First-principles data

Cd₅Hg₂ZnS₈ (Cm, No. 8) / DFT (r2SCAN) / lattice constant a: 15.25 Å / unit-cell edge length b: 4.117 Å / lattice parameter c: 14.29 Å
BaPdSe₂ (Cmcm, No. 63) / DFT (r2SCAN) / D_calc: 5.798 g cm⁻³ / avg. NN distance rNN: 2.688 Å / lattice constant a: 7.137 Å / unit-cell edge length b: 11.12 Å / lattice parameter c: 5.802 Å / average distance between Se and its 2 nearest neighbours: 2.491 Å
Cs₂LiTlCl₆ (Fm-3m, No. 225), neutral Cs monovacancy, cell size N_atoms = 30 / r2SCAN+rVV10 (remark: doubtful: the moment doesn't fit the electron count, so bands are partly filled on this k-mesh) / net spin magnetisation per cell: 0.766 μB / maximum site-projected spin moment: 0.086 μB
Ti3CrAl2C2 (P3m1), Zr substituting for Ti (site 3 of 3), 1 in 12 / DFT (r2SCAN) / density of states within about 0.4 eV of the Fermi energy: 0.468 states/eV per atom
La₄Cu₂O (I4/mmm, No. 139), (1 0 0) face, d_slab = 7.4 Å / DFT-PBEsol / work function Φ: 2.7 eV
KLaTa₂O₆ (Fm-3m, No. 225), Ca at the K position, 1 of 4 replaced / DFT (r2SCAN) / substitutional energy: 0.1 eV
Ti3Nb2Al2 (R-3m), (0001) surface, 13.3 Å film / SCAN+rVV10 / density of states within about 0.2 eV of the Fermi energy: 1.097 states/eV per atom
NpAl₂ (Fd-3m, No. 227) / HISS (remark: doubtful: the cells may be in different spin or electronic states, so their differences needn't come from the stated change) / density of states within about 0.4 eV of the Fermi energy: 0.370 states/eV per atom / DOS spin polarization near EF: 17.21 % / maximum site-projected spin moment: 3.951 μB; vs lab value: ordered moment = 1.5 μB (polycrystal, for Np, neutron diffraction)